First-principles data

We ran r²SCANh on H2O6P2Zr [P-3m1] (biaxial ε_∥ = +0.8%, (0001) plane) and found that its calculated min. direct gap is 5.784 eV.

When lead orthostannate [I4/mmm] (pressurized to 3 GPa) is calculated with DFT-HSE06, the calculated min. direct gap is 3.108 eV and the median optical transition energy is 7.115 eV.

We ran DFT-HSE06 on Ba6O8Ti [Fm-3m] and found that its calculated min. direct gap is 3.372 eV, its G_VRH is 43.50 GPa, its modulus of elasticity (Hill average) is 111.2 GPa, its C12 is 53.40 GPa, its C44 is 42.60 GPa and its Poisson's ratio (Voigt–Reuss–Hill average) is 0.278.

When Ca2F2Te [P-3m1] (-1.5% equibiaxial strain in (11-20), other strain components zero) is calculated with DD-r²SCANH, the calculated min. direct gap is 3.296 eV.

When carbonyl sulphide [R3m] is calculated with QSGW, the calculated min. direct gap is 9.665 eV.

We ran DFT-HSE06 on Ca4N4Ti [P-1] (-3% uniaxial strain parallel to [001]) and found that its calculated min. direct gap is 2.684 eV.

We ran HSE06@PBE on ordered Sn0.25Ge0.75O2 [C2/m] (+1% uniaxial strain parallel to [100]) and found that its calculated min. direct gap is 3.112 eV.

When a sheet of Bi2O2ClBr (+1% biaxial strain in its plane) is calculated with DFT-PBEsol, the calculated min. direct gap is 2.999 eV.

We ran DFT-HSE06 on GaIn5P3Sb3 [Pmm2] and found that its calculated min. direct gap is 0.354 eV and its median optical transition energy is 4.059 eV.

When HHgO [C2/m] is calculated with vdW-DF2 (remark: doubtful: the gap is so narrow that the bands may be crossed or inverted), the calculated min. direct gap is 0.093 eV.

When GaInS2Se [Cmc21] is calculated with DFT-r2SCAN, the calculated min. direct gap is 2.107 eV.

When seifertite (SiO2) [Pbcn] is calculated with DFT-HSE06, the calculated min. direct gap is 7.984 eV, the G_VRH is 238.8 GPa, the modulus of elasticity (Hill average) is 578.2 GPa, the Poisson's ratio (Voigt–Reuss–Hill average) is 0.211, the polycrystalline longitudinal sound velocity is 12.21 km s⁻¹ and the polycrystalline transverse sound velocity is 7.390 km s⁻¹. In experiments on SiO2 (P42/mnm), the optical gap is 8.75 eV (single crystal, 290 K, optical absorption threshold). In experiments on SiO2 (amorphous), the longitudinal speed of sound is 5970 m/s (293 K) and the transverse speed of sound is 3700 m/s. In experiments on SiO2 (amorphous, vitreous silica), the shear modulus is 31.3 GPa (298 K, under 100 ppm water). In experiments on SiO2 (amorphous, vitreous), the Young's modulus is 73 GPa (298 K) and the Poisson's ratio is 0.17 (298 K).